Calculated properties

- Na3AgO2 [Ibam]: HSE06 hybrid DFT calculated least direct gap 2.48 eV
- lithium silver lutetium chloride Li2AgLuCl6 [P312]: r2SCAN meta-GGA volume 22 Å³ per atom
- Li4TeO4 [C2/m]: r2SCAN meta-GGA energy of formation -1.6 eV per atom
- barium yttrium oxide Ba3Y4O9 [R3]: r2SCAN meta-GGA volume 17 Å³ per atom
- rubidium yttrium telluride RbYTe2 [P6_3/mmc]: r²SCAN+rVV10 density 4.85 g/cm³, energy above competing phases -137 meV/atom, cohesive energy 4.20 eV/atom
- MnRh intermetallic [Pm-3m]: r2SCAN meta-GGA volume 14 Å³ per atom [experimental value: volume = 14.10 Å³/atom (diffraction)]
- barium gadolinium iodide BaGdI5 [C2/c]: r²SCAN+rVV10 energy of formation -1.7 eV per atom
- potassium palladium sulfide K2Pd3S6 [C2/m]: HSE06 hybrid DFT calculated band gap 1.4 eV
- B2 TlBr: r2SCAN meta-GGA electronic permittivity by r2SCAN 5.67 [experimental value: electronic permittivity = 5.4 (table mostly at 300 K)]
- Ti6PtZnN2 [Fm-3m]: r2SCAN meta-GGA volume 14 Å³ per atom
- barium aluminum selenide BaAl2Se4 [I422]: HSEsol calculated least direct gap 4.16 eV, density 4.30 g/cm³, energy above competing phases 11 meV/atom [experimental value: BaAl2Se4 (P4/nnc): density = 4.18 g/cm³ (directly measured density)]
- thallium iron selenide Tl2FeSe2 [C2/m], double counting: following, kelvin: 600: PBEsol+DMFT at 600 K magnetic ions' share of the states at the poorer edge of that gap 0.0 %
- Y3O4Cl [Cmcm]: HSE06 hybrid DFT calculated band gap 5.8 eV
- strontium bismuth manganese oxide Sr3Bi2Mn2O9 [Imm2]: r2SCAN meta-GGA (remark: the magnetic order is undecided) net moment 0.5 μB per atom
- potassium silver oxide K3Ag4O8 [Cmmm]: r2SCAN meta-GGA largest atomic moment 0.10 μB, magnetisation 0.05 T, size of the spin polarisation at Fermi level 97 %, lead of parallel spins over the best other order 5 meV per magnetic atom
- CsBaSb [P4/nmm]: HSE06, on r²SCAN+rVV10's cells HSE06 gap's slope with pressure 190.3 meV per GPa
- Ta4WGeC4 [P-6m2]: r2SCAN meta-GGA energy of formation -0.4 eV per atom
- rubidium copper tantalum sulfide Rb2CuTaS4 [Fddd]: HSEsol volume 28 Å³ per atom [experimental value: volume = 28.19 Å³/atom (diffraction)]
- lithium gold fluoride Li2AuF5 [P4/ncc]: r2SCAN meta-GGA net moment 0.0 μB per atom
- SiBrF3 [Aem2]: rev-vdW-DF2 calculated band gap 5.1 eV
- tungsten selenide WSe2 [R3m]: r²SCAN+D4 energy of formation -0.6 eV per atom [experimental value: WSe2 (P63/mmc): formation enthalpy = -185.5 kJ/mol (powder, 298.15 K, fluorine combustion calorimetry)]
- sodium bismuth gallium oxide NaBiGa2O6 [R3]: the RPA on the volume (on PBEsol's orbitals) volume by the RPA 11.37 Å³ per atom
- NiNb2O6 [Pbcn]: r²SCAN+U volume 11 Å³ per atom [experimental value: volume = 11.09 Å³/atom (diffraction)]
- rubidium titanium fluoride RbTiF4 [P4/mmm]: r²SCAN+rVV10 density 3.46 g/cm³, cohesive energy 5.06 eV/atom
- Ni6Fe3Se4S4 [R3m]: GGA-PBE volume 16 Å³ per atom
- AgInGeSe4 [I-4]: r²SCAN+rVV10 calculated band gap 1.4 eV [experimental value: AgInGeSe4 (tetragonal): band gap = 1.58 eV]
- Lu2TlPb2 [P4/mbm]: r2SCAN meta-GGA density 11.53 g/cm³, energy above competing phases 168 meV/atom, cohesive energy 3.52 eV/atom, states at Fermi level 0.46 per eV per atom
- LuGa [Cmcm]: r2SCAN meta-GGA shear modulus 54 GPa, Young's modulus 132 GPa
- CsSCN [Pnma]: r²SCAN+rVV10 energy of formation -0.6 eV per atom [experimental value: formation enthalpy = -50 kcal/mol, or -0.542 eV/atom (298 K, thiocyanate)]
- Sc2Ti5B6N4 [R-3m]: GGA-PBE density 4.67 g/cm³, energy above competing phases 15 meV/atom, cohesive energy 6.89 eV/atom, states at Fermi level 0.20 per eV per atom
- Lu2Ni2In intermetallic [P4/mbm]: r2SCAN meta-GGA volume 19 Å³ per atom
- LiAuF4 [C2/m]: HSE06 hybrid DFT calculated least direct gap 4.27 eV